DFT results

## perovskite neodymium scandium oxide
MACE-MPA-0 (machine-learned potential) results
atomic volume: 13 Å3/atom
experiment: volume = 12.91 Å³/atom (diffraction)

## monoclinic Rb₂CaZn₂Se₃S (No. 8)
DFT (PBEsol) results
atomic volume: 26 Å3/atom

## Li3TeF (Pm-3m)
DFT (PBEsol) results
atomic volume: 14 Å3/atom

## monoclinic Y₈CoIr₃Pd₂ (No. 6)
PET-OMat-S (machine-learned potential) results
atomic volume: 23 Å3/atom